Calculated properties

formula & symmetry & case & measured & method & average volume per atom [Å³ per atom] \\
\hline
HfSiO4 & I41/amd & +1% uniaxial strain along [001] & unstrained HfSiO4 (I41/amd): volume = 10.73 Å³/atom (diffraction) & GGA-PBEsol & 10.7 \\
Cu$_3$AsSe$_4$ & P-43m, No. 215 & 1 GPa & - & HSE & 21.3 \\